Simulation summary

At the r2SCAN meta-GGA level, Sn3Ge3Se5Te (P4mm) (under biaxial strain of -0.8% in the (001) plane) shows an energy relative to the unstrained cell of 1.673 meV/atom and a mean in-plane stress, positive in tension of -1.171 GPa.

According to B1WC, auric chloride (P21/c) (external pressure of 1.5 GPa) has a calculated band gap of 2.24 eV.

According to r²SCAN+rVV10, CoBr3 (C2/m) has a density of 5.141 g/cm³, a mean distance to the nearest neighbour of 2.389 Å, a lattice constant a of 6.101 Å, a lattice constant b of 10.56 Å, a lattice constant c of 6.282 Å and a β of the conventional cell of 107.6 °.

According to GW (G0W0@r²SCAN), SiSn (F-43m) (-0.75% biaxial strain in the (111) plane) has a calculated band gap of 1.07 eV.

At the HSE06 hybrid DFT level, CdMoF6 (R-3) (on the lattice of ZnMoF6) shows a magnetic moment of 0.25 μB per atom.

According to HISS, TaRhCu2Ni2 (Imm2) has a calculated band gap of 0.00 eV.

At the vdW-DF2 level, cubic SrVO3 ([110]–[001] shear strain: +2.25%) shows a density of states within about 0.2 eV of the Fermi level of 0.402 states/eV per atom, a spin polarisation near the Fermi level of 47.15 %, a largest spin moment on one atom of 0.775 μB, an energy relative to the unstrained cell of 2.190 meV/atom and a shear stress of 2.483 GPa.

According to HSE06+D3, C26H10F2N4S2 (P-1) (external pressure of 2 GPa) has a volume of 10.2 Å³ per atom. When C26H10F2N4S2 (P-1) at ambient pressure is measured, the volume is 11.63 Å³/atom (298 K, diffraction).